## IrCo2Al4 (R-3m, No. 166), neutral N interstitial defect, 28-site supercell, all Δμ = 0 relative to the elemental phases
r2SCAN results
energy of formation: 0.60 eV

## Rb2AgTaS4 (Fddd), (010) surface, 16.9 Å film
HSE06 results
computed lowest direct bandgap: 2.922 eV

## ScZrGa4 (Imm2, No. 44), Ta incorporated on the Sc sublattice, with 12.5% tantalum
N12 results
density of electronic states g(E) within roughly 0.4 eV on either side of the Fermi level: 0.387 states/eV per atom

## Sr2Sb (I4/mmm, No. 139), Ga incorporated on the Sb sublattice, 1 of 10 replaced
N12 results
remark: doubtful: the moment doesn't fit the electron count, so bands are partly filled on this k-mesh
net magnetic moment of the simulation cell (spin only): 0.920 Bohr magnetons
largest local magnetic moment (spin contribution): 0.015 Bohr magnetons

## CsMgTlCl6(11-20) surface (P312, No. 149), 9.9 Å slab
r²SCAN+SOC results
remark: doubtful: it includes the strain energy of another functional's geometry
E_surf: 0.19 J/m2

## In3Se2S2(001) surface (C2/m, No. 12), 19.9 Å slab
PET-OMat-S (machine-learned potential) results
E_surf: 0.16 J/m2

## SnCoGe (F-43m)
LDA results
density of electronic states g(E) within roughly 0.2 eV on either side of the Fermi level: 0.539 states/eV per atom
Fermi velocity averaged over the Fermi surface: 5.540 10⁵ m/s

## TiNiSi (P-62m)
SevenNet-0 (machine-learned potential) results
volume: 13.1 Å3/atom
experiment: TiNiSi (Pnma): volume = 13.19 Å³/atom (diffraction)